DFT results

LuNi2B2C [I4/mmm] | vdW-DF2 | effective isotropic shear modulus μ: 65.0 GPa | effective isotropic Young modulus Y: 172 GPa | isotropic Poisson's ratio: 0.323 | elastic stiffness c11: 241 GPa | elastic stiffness c12: 132 GPa | elastic stiffness c13: 110 GPa; vs experiment: C11 = 293.9 GPa (77 K, ultrasonic phase method), C12 = 163.4 GPa (77 K, ultrasonic phase method)
bismuthinite (Bi2S3) | r2SCAN | effective isotropic shear modulus μ: 12.9 GPa | effective isotropic Young modulus Y: 33.4 GPa | isotropic Poisson's ratio: 0.301 | elastic stiffness c11: 28.9 GPa | elastic stiffness c12: 16.2 GPa | elastic stiffness c13: 13.8 GPa; vs experiment: Young's modulus = 41.5 GPa
γ-CuI | r2SCAN+D3 | effective isotropic shear modulus μ: 15.8 GPa | effective isotropic Young modulus Y: 42.5 GPa | isotropic Poisson's ratio: 0.349 | elastic stiffness c11: 58.8 GPa | elastic stiffness c12: 40.9 GPa | elastic stiffness c13: 40.9 GPa; vs experiment: C11 = 45.1 GPa (sphalerite), C12 = 30.7 GPa (sphalerite)
CsMnBr3 [P63/mmc] | r2SCAN+rVV10 | effective isotropic shear modulus μ: 9.11 GPa | effective isotropic Young modulus Y: 23.5 GPa | isotropic Poisson's ratio: 0.293 | elastic stiffness c11: 35.2 GPa | elastic stiffness c12: 12.1 GPa | elastic stiffness c13: 7.4 GPa
O12P3RbTi2 [R-3c] | HSE06 | effective isotropic shear modulus μ: 64.6 GPa | effective isotropic Young modulus Y: 167 GPa | isotropic Poisson's ratio: 0.290 | elastic stiffness c11: 187 GPa | elastic stiffness c12: 77.1 GPa | elastic stiffness c13: 111 GPa
layered CoLiO2 [R-3m] | vdW-DF3-opt2 | effective isotropic shear modulus μ: 91.8 GPa | effective isotropic Young modulus Y: 230 GPa | isotropic Poisson's ratio: 0.253 | elastic stiffness c11: 361 GPa | elastic stiffness c12: 106 GPa | elastic stiffness c13: 70.6 GPa; vs experiment: shear modulus = 80 GPa (pulse-echo ultrasound), Young's modulus = 198 GPa (pulse-echo ultrasound), Poisson's ratio = 0.24 (pulse-echo ultrasound)
CSnTi2 MAX phase | PBE0 | effective isotropic shear modulus μ: 111 GPa | effective isotropic Young modulus Y: 267 GPa | isotropic Poisson's ratio: 0.207 | elastic stiffness c11: 311 GPa | elastic stiffness c12: 89.6 GPa | elastic stiffness c13: 66.8 GPa; vs experiment: shear modulus = 83.9 GPa, Young's modulus = 207.4 GPa, Poisson's ratio = 0.24
sperrylite (As2Pt) | RPBE | effective isotropic shear modulus μ: 79.9 GPa | effective isotropic Young modulus Y: 198 GPa | isotropic Poisson's ratio: 0.240 | elastic stiffness c11: 274 GPa | elastic stiffness c12: 53.5 GPa | elastic stiffness c13: 53.5 GPa